Calculated properties

DFT-r2SCAN predicts that Sr4TiGeO8 in Cmmm (on the lattice of Sr4SiGeO8) (remark: doubtful) has a directionally averaged hole effective mass (harmonic mean) of 1.405 mₑ.
DFT-r2SCAN predicts that BeCdSiO4 in I-4, No. 82 (with the lattice vectors of BeCdGeO4) (remark: doubtful) has a directionally averaged hole effective mass (harmonic mean) of 1.995 mₑ.
MACE-MPA-0 (machine-learned potential) gives Pu3Sn in P4mm (+0.5% biaxial strain in the (100) plane) a cell volume per atom of 26.0 Å^3/atom.
DFT-PBEsol predicts that intermetallic Ti6InSn in Pm-3, No. 200 has an E_form of -0.26 eV/atom.
DFT-r2SCAN predicts that intermetallic LaIr2Zn2 in I4/mmm, No. 139 has an elastic stiffness coefficient c33 of 182.8 GPa, an elastic stiffness coefficient c44 of 21.25 GPa, a ν_VRH of 0.390, a polycrystalline longitudinal sound velocity of 3.733 km s⁻¹, a transverse sound velocity vt of the polycrystalline aggregate of 1.586 km s⁻¹ and a Debye characteristic temperature from elastic data of 201.7 K.
DFT-r2SCAN predicts that K2Na2CuPdS4 in Cm, No. 8 has an a-axis length of 11.18 Å, a lattice parameter b of 3.554 Å, a unit cell dimension c of 11.17 Å, a D_calc of 3.160 g/cm³, a mean nearest-neighbour (NN) spacing of 2.617 Å and a lattice parameter β (conventional cell) of 90.85 °.
MACE-MPA-0 (machine-learned potential) predicts that Zr4Pd7Ge6 (zirconium palladium germanide) in Im-3m, No. 229 has a bulk modulus B of 151 GPa.
DFT-PBEsol predicts that intermetallic Ni2CuIn in Pmmn, No. 59 has a calculated Eg of 0.00 eV.
EAM (force field) gives eta2-AlCu ((001) biaxial strain, ε = +0.75%) a cell volume per atom of 13.5 Å^3/atom. When unstrained AlCu (C2/m) is measured, the volume is 14.03 Å³/atom (diffraction).
DFT (LDA) predicts that CAsF5N2OSe2 in P21/c has a calculated min. direct gap of 2.364 eV.
DFT-PBEsol predicts that Fe3Se2 (iron selenide) in Cmcm, No. 63 (remark: doubtful) has a D_calc of 8.149 g/cm³ and a lattice parameter b of 11.41 Å.
DFT-r2SCAN predicts that In2AlBSb4 in Amm2 has a cell volume per atom of 29.1 Å^3/atom.
PET-OMat-S (machine-learned potential) predicts that intermetallic MnPd2Al4 in R-3m, No. 166 has an E_form of -0.61 eV/atom.
mBEEF gives intermetallic Zr2NiPt in Pmc2_1, No. 26 (remark: doubtful: it includes the strain energy of another functional's geometry) an E_form of -0.88 eV/atom.
BEEF-vdW gives K2NiF4-type La2NiO4 ([100]–[001] shear strain: +3.6%) (remark: not the ground state) a total magnetic moment per atom of 0.18 μB per atom.
GFN1-xTB (tight binding) gives corundum-type Ga2O3 a cell volume per atom of 10.4 Å^3/atom. Experiment gives Ga2O3 (C2/m) a volume of 10.44 Å³/atom (273 K, diffraction).